Simulation summary

formula; symmetry; case; lab value; functional; remark; result
SrMgPd2Zn; No. 119; -; -; r²SCAN; -; "density of states within about 0.2 eV of the Fermi level 0.345 states/eV per atom; Drude plasma energy (mean over directions) 4.883 eV; Drude plasma energy (in the basal plane) 5.107 eV; Drude plasma energy (along c) 4.402 eV; resistivity times mean free path, ρλ (mean over directions) 15.98 10⁻¹⁶ Ω m²; resistivity times mean free path, ρλ (in the basal plane) 15.10 10⁻¹⁶ Ω m²"
MnVF6; No. 148; -; -; PBEsol; -; "density of states within about 0.2 eV of the Fermi level 0.840 states/eV per atom; spin polarisation near the Fermi level 100 %; largest spin moment on one atom 4.065 μB"
SrRh2P2; No. 139; -; -; LDA; -; density of states within about 0.2 eV of the Fermi level 0.561 states/eV per atom
SnPbSi; No. 156; -; -; HSE06; -; "density of states within about 0.2 eV of the Fermi level 0.095 states/eV per atom; shear modulus (Hill average) 24.34 GPa; Young's modulus (Hill average) 62.08 GPa; elastic constant C11 81.54 GPa; elastic constant C12 31.61 GPa; elastic constant C13 25.42 GPa"
face-centered cubic Pt; -; +2% uniaxial deformation along [111]; unstrained Pt (Fm-3m): plasma energy = 5.15 eV (Drude fit by eye to infrared optical constants), plasma energy = 6.6 eV (300 K, infrared Drude fit); SCAN+rVV10; -; "density of states within about 0.2 eV of the Fermi level 1.579 states/eV per atom; mean Fermi velocity 4.733 10⁵ m/s; Drude plasma energy (mean over directions) 9.408 eV; Drude plasma energy (in the basal plane) 9.651 eV; Drude plasma energy (along c) 8.901 eV; resistivity times mean free path, ρλ (mean over directions) 3.514 10⁻¹⁶ Ω m²"
Mg2Pt6C; No. 225; at the lattice parameters of Mg2Rh6C; -; LDA; -; density of states within about 0.2 eV of the Fermi level 0.131 states/eV per atom
Mo3Rh2Co; P-6m2; at 8 GPa; -; PBEsol; -; "density of states within about 0.2 eV of the Fermi level 0.927 states/eV per atom; spin polarisation near the Fermi level -8.93 %; largest spin moment on one atom 0.400 μB"
Ta2CSb; No. 194; -; -; LAK; -; density of states within about 0.2 eV of the Fermi level 0.413 states/eV per atom
PdAg2Sn4; No. 166; -; -; r2SCAN+rVV10; -; density of states within about 0.2 eV of the Fermi level 0.415 states/eV per atom
Ta2ZrWC3; No. 160; -; -; HISS+SOC; -; density of states within about 0.2 eV of the Fermi level 0.238 states/eV per atom
Ba2AgAu4Sb3; No. 115; -; -; rev-vdW-DF2; -; density of states within about 0.2 eV of the Fermi level 0.287 states/eV per atom
SrMg2La; No. 123; -; -; r²SCAN; -; "density of states within about 0.2 eV of the Fermi level 0.952 states/eV per atom; Drude plasma energy (mean over directions) 3.072 eV; Drude plasma energy (in the basal plane) 3.379 eV; Drude plasma energy (along c) 2.341 eV; resistivity times mean free path, ρλ (mean over directions) 20.32 10⁻¹⁶ Ω m²; resistivity times mean free path, ρλ (in the basal plane) 17.08 10⁻¹⁶ Ω m²"
SbRh3; Pm-3m; -1.2% biaxial strain in the (001) plane; -; PBEsol+SOC; -; "density of states within about 0.2 eV of the Fermi level 0.604 states/eV per atom; mean Fermi velocity 3.163 10⁵ m/s; energy relative to the unstrained cell 4.568 meV/atom; mean in-plane stress, positive in tension -4.063 GPa"
Ga4PSb3; Cm; -; -; r²SCAN; -; density of states within about 0.2 eV of the Fermi level 0.017 states/eV per atom
WRu; Pm-3m; on the lattice of TiRu; -; PBEsol+SOC; -; "density of states within about 0.2 eV of the Fermi level 1.720 states/eV per atom; largest orbital moment on one atom, in size 0.026 μB"
Sc2ZrGa; P4/mmm; -; -; HSEsol; -; "density of states within about 0.2 eV of the Fermi level 0.633 states/eV per atom; mean Fermi velocity 3.886 10⁵ m/s; shear modulus (Hill average) 55.87 GPa; Young's modulus (Hill average) 137.5 GPa; elastic constant C11 152.7 GPa; elastic constant C12 33.57 GPa"
HfGaAl2; P4/mmm; -; -; revTPSS; -; density of states within about 0.2 eV of the Fermi level 0.445 states/eV per atom
LaMo2Si2C; No. 123; +0.8% uniaxial deformation along [110]; -; vdW-DF3-opt2; -; "density of states within about 0.2 eV of the Fermi level 0.490 states/eV per atom; energy relative to the unstrained cell 0.761 meV/atom; uniaxial stress, positive in tension 1.926 GPa"
Hg4SSe3; Pmmm; -; -; PBEsol; doubtful; density of states within about 0.2 eV of the Fermi level 0.448 states/eV per atom
Ti2PtPdCu2Al2; No. 115; -; -; WC; -; density of states within about 0.2 eV of the Fermi level 0.477 states/eV per atom
Sr2BeAs2; No. 36; -; -; PBEsol; -; "density of states within about 0.2 eV of the Fermi level 0.090 states/eV per atom; shear modulus (Hill average) 26.39 GPa; Young's modulus (Hill average) 65.92 GPa; Poisson's ratio (Hill average) 0.249; longitudinal speed of sound in a polycrystal 4.277 km/s; transverse speed of sound in a polycrystal 2.473 km/s"
VPbO2; No. 166; +2% uniaxial deformation along [11-20], cell otherwise fixed; -; r²SCAN; doubtful: the cells may be in different spin or electronic states, so their differences needn't come from the stated change; "density of states within about 0.2 eV of the Fermi level 0.470 states/eV per atom; mean Fermi velocity 3.628 10⁵ m/s; spin polarisation near the Fermi level 83.92 %; energy relative to the unstrained cell -0.120 meV/atom; uniaxial stress, positive in tension 2.629 GPa"
MoN; No. 194; +1% uniaxial deformation along [0001]; -; r²SCAN; -; "density of states within about 0.2 eV of the Fermi level 0.353 states/eV per atom; energy relative to the unstrained cell 1.979 meV/atom; uniaxial stress, positive in tension 6.417 GPa"
Mo3Ni; No. 223; -; -; PBEsol; -; "density of states within about 0.2 eV of the Fermi level 1.047 states/eV per atom; shear modulus (Hill average) 115.9 GPa; Young's modulus (Hill average) 304.3 GPa; elastic constant C11 511.6 GPa; elastic constant C12 150.1 GPa; elastic constant C44 85.41 GPa"
Mg4LaCd; P4/mmm; -; -; OFR2; -; density of states within about 0.2 eV of the Fermi level 0.485 states/eV per atom
LaCoAl6; No. 123; -; -; LDA; -; density of states within about 0.2 eV of the Fermi level 0.406 states/eV per atom
TiAgAl; No. 194; -; -; r²SCAN; -; density of states within about 0.2 eV of the Fermi level 0.903 states/eV per atom
WRhCu2; No. 123; -; -; SCAN; -; "density of states within about 0.2 eV of the Fermi level 0.956 states/eV per atom; mean Fermi velocity 3.327 10⁵ m/s"
Ti2Si; No. 129; -; -; rSCAN; -; density of states within about 0.2 eV of the Fermi level 0.860 states/eV per atom
Cu2AgZn; No. 123; -; -; AM05; -; "density of states within about 0.2 eV of the Fermi level 0.279 states/eV per atom; mean Fermi velocity 10.47 10⁵ m/s"
γ''-NbNi3; No. 139; -; -; SG4; -; "density of states within about 0.2 eV of the Fermi level 0.414 states/eV per atom; mean Fermi velocity 4.049 10⁵ m/s"
AlTeS; Cmcm; at 4.5 GPa; -; LDA; -; density of states within about 0.2 eV of the Fermi level 0.265 states/eV per atom